1. Pb$_4$STe$_3$ (space group C2/m, no. 12), [010] axis strained uniaxially by +1.5%: GGA-PBEsol volume 31.4 Å³/atom
2. Mg$_4$ZnSe$_5$ (space group R3m, no. 160), at p = 3 GPa: PET-MAD-S 1.6 (machine-learned potential) volume 24.2 Å³/atom
3. Mg2Cd3S4Se (space group R3m), +1.5% biaxial strain in the (10-10) plane: GGA-PBEsol volume 24.8 Å³/atom
4. Se$_4$O$_9$ (space group R-3, no. 148), ε$_{biax}$ = -3% in the (0001) plane: rVV10 volume 12.4 Å³/atom
5. CaIrO3-type magnesium metagermanate, ε$_{biax}$ = -0.5% in the (100) plane: rigid-ion Morse (force field) volume 9.3 Å³/atom [experiment: unstrained MgGeO3 (C2/c): volume = 10.88 Å³/atom (293 K, diffraction)]
6. La2Ag3AuSi4 (space group C222), at 1.5 GPa: HSE12 volume 19.3 Å³/atom
7. HgBe$_4$S$_5$ (space group I-4m2, no. 119), [110] axis strained uniaxially by -2%: r²SCAN volume 16.2 Å³/atom
8. PbZn$_3$Se$_2$Te$_2$ (space group R3m, no. 160): r²SCAN volume 28.9 Å³/atom
9. WC-type molybdenum monocarbide, ε$_{biax}$ = -2% in the (0001) plane: PET-OMAD-S (machine-learned potential) volume 9.9 Å³/atom
10. TiNbAlC (space group P-3m1, no. 164): HSE06 volume 14.0 Å³/atom
11. CdZn$_4$S$_4$Se (space group I-4m2, no. 119): SevenNet-0 (machine-learned potential) volume 22.0 Å³/atom
12. NbW3 (space group Fm-3m): GGA-PBEsol volume 16.1 Å³/atom